formula	space group	system	method	remark	result	measured
Ag₂PrO₄	I4₁/a, no. 88	-	DFT-PBE	4f moments left out	total magnetic moment per atom 0.1 μ_B/atom	-
KNi₂P₂	C2/m, no. 12	-	r2SCAN+rVV10	-	atomic volume 18 A^3/atom	-
hexagonal Li₃P	P6₃/mmc, no. 194	-	r2SCAN+rVV10	-	atomic volume 15 A^3/atom	volume 14.63 Å³/atom (167 K, diffraction)
KNaBe2F6	C2/m	-	DFT (r2SCAN)	-	heat of formation -3.3 eV/atom	-
HgIn₆Bi₂	R-3m, no. 166	-	DFT (LDA)	-	TD-DFT reflectivity R at λ = 58.4 nm 0.70 %; TD-DFT reflectivity R at λ = 30.4 nm 0.47 %; TD-DFT optical penetration depth δ_p at λ = 58.4 nm 29.5 nm; TD-DFT optical penetration depth δ_p at λ = 30.4 nm 17.7 nm	-
CsFeO2	P41212	-	PBE+U	-	maximum local magnetic moment 3.56 μ_B; magnetisation μ_0M 0.00 T; FM stabilisation energy against the most favourable competing order -404 meV per magnetic atom	CsFeO2 (Pbca): ordered moment 3.9 μB (for Fe, neutron powder diffraction)
NaAlS₂	R-3m, no. 166	-	r2SCAN+rVV10	-	mass density 2.69 g/cm³; decomposition energy ΔE_d (compound minus competing phases) 16 meV/atom; cohesive energy of the solid 4.16 eV/atom	-
Co₂N	Fd-3m, no. 227	-	DFT (r2SCAN)	-	total magnetic moment per atom 0.0 μ_B/atom	-
PbMn₂ZrO₆	Pmc2₁, no. 26	-	r2SCAN+rVV10	-	mass density 7.43 g/cm³; decomposition energy ΔE_d (compound minus competing phases) 70 meV/atom; cohesive energy of the solid 5.70 eV/atom; DOS at the Fermi level 0.14 per eV per atom	-
BeH₃BO₄	P1, no. 1	-	r2SCAN+rVV10	-	total magnetic moment per atom 0.0 μ_B/atom	-
Mg₃NiO₄	Pm-3m, no. 221	-	r2SCAN+rVV10	-	heat of formation -2.6 eV/atom	-
PbAuF₈	C2/m, no. 12	-	DFT-PBE	-	total magnetic moment per atom 0.0 μ_B/atom	-
BiF3	Cmcm	-	hybrid DFT (HSE06)	-	calculated band gap E_g 6.8 eV	-
W₁₁B₄P₄	P-4m2, no. 115	-	DFT (r2SCAN)	-	heat of formation -0.2 eV/atom	-
Li₆Mg₄O₇	R-3m, no. 166	-	DFT (r2SCAN)	-	atomic volume 8 A^3/atom	-
Y₄Rh₄Si₇	Cmcm, no. 63	species: Si	DFT (r2SCAN)	-	−ΔE_rxn with Si(s) 0.23 eV per Si atom; first-step mass gain due to Si uptake 2.9 %	-